Computed values

| formula | symmetry | case | method | remark | result | observed |
|---|---|---|---|---|---|---|
| GeSi3O8 | Cmmm | -0.8% biaxial strain in the (001) plane | DFT-PBE | - | theoretical direct gap E_g,dir 4.004 eV | - |
| WMn | Cmmm | - | DFT-PBE | - | density 14.26 g/cm³; average nearest-neighbor distance 2.584 Å; unit-cell edge length a 3.138 Å; b 4.317 Å; lattice constant c 4.106 Å; mean W-site bond distance (CN = 14) 2.800 Å | - |
| Fe3Co3Ni2 | Pmmm | at 4 GPa | DFT-PBEsol | - | unit-cell edge length a 3.425 Å; b 3.474 Å; lattice constant c 7.041 Å; density 9.151 g/cm³; average nearest-neighbor distance 2.437 Å; shortest Fe–X distance (X in the first shell) 2.433 Å | - |
| CuCoNi2Al4 | Pmmm | -2% uniaxial strain along [010] | DFT-PBEsol | - | maximum distance from Cu to its first-shell neighbors 2.520 Å; mean transverse strain ε_trans 0.814 % | - |
| Mg2LiNaF6 | Amm2 | biaxial ε_∥ = +2%, (100) plane | PET-OMat-S (machine-learned potential) | - | E_strain 3.112 meV/atom; mean in-plane stress σ_∥ (positive = tensile) 2.139 GPa | - |
| ordered AlP0.5As0.5 | R3m | - | GFN1-xTB (tight binding) | without LO-TO splitting | maximum zone-center phonon frequency (no LO-TO splitting) 393 cm⁻¹ | - |
| KI (potassium iodide) | - | isolated sheet, lattice parameters set to TlI values | MACE-MPA-0 (machine-learned potential) | - | lowest q = 0 optical phonon frequency ν_opt (minus sign if imaginary) 25.70 cm⁻¹ | - |
| ordered Mo0.75W0.25S2 | - | isolated sheet | PET-OMat-S (machine-learned potential) | - | formation enthalpy -0.69 eV atom⁻¹ | - |
| Ni2CoFe | Pmmm | biaxial ε_∥ = -3%, (001) plane | SevenNet-l3i5 (machine-learned potential) | - | average volume per atom 10.6 Å³ per atom | - |
| rock-salt molybdenum mononitride | - | - | PET-OMat-S (machine-learned potential) | - | formation enthalpy -0.12 eV atom⁻¹ | MoN (phase not stated): formation enthalpy = -17 kcal/mol |
| ZrS2 | - | sheet, +2% biaxial strain in its plane | GFN1-xTB (tight binding) | - | lowest q = 0 optical phonon frequency ν_opt (minus sign if imaginary) 146.6 cm⁻¹ | - |
| Cs2LiInI6 | P4/mmm | - | MACE-MPA-0 (machine-learned potential) | without LO-TO splitting | maximum zone-center phonon frequency (no LO-TO splitting) 166 cm⁻¹ | - |
| Sc2ZnSe4 | I-42m | - | DFT (LDA) | - | theoretical direct gap E_g,dir 2.050 eV | Sc2ZnSe4 (Fd-3m): band gap = 1.35 eV (powder, diffuse reflectance) |
| NiCo2Si6 | Immm | - | DFT-PBE | - | unit-cell edge length a 3.800 Å; b 5.374 Å; lattice constant c 11.39 Å; density 4.929 g/cm³; average nearest-neighbor distance 2.317 Å; shortest Ni–X distance (X in the first shell) 2.337 Å | - |
| Ga2InAlAs4 | P-4m2 | uniaxial strain ∥ [110]: -0.75% | MACE-MPA-0 (machine-learned potential) | - | average volume per atom 25.0 Å³ per atom | - |
| Ru2KS6 | Fd-3m | at 8 GPa | DFT-PBE | - | unit-cell edge length a 11.14 Å; density 4.161 g/cm³; average nearest-neighbor distance 2.388 Å; mean Ru-site bond distance (CN = 6) 2.317 Å | - |